Computed values

1. Ni2Lu Laves phase [#227]: PET-OMAD-S (machine-learned potential) longitudinal speed of sound in a polycrystal 4.285 km/s, transverse speed of sound in a polycrystal 2.240 km/s, elastic Debye temperature 308.1 K [observed: Ni2Lu (F-43m): Debye temperature 278 K (polycrystal, calorimetric, Cp/T against T² below 4 K)]
2. Tl3Lu [#221]: GGA-PBEsol longitudinal speed of sound in a polycrystal 2.456 km/s, transverse speed of sound in a polycrystal 1.133 km/s, elastic Debye temperature 129.9 K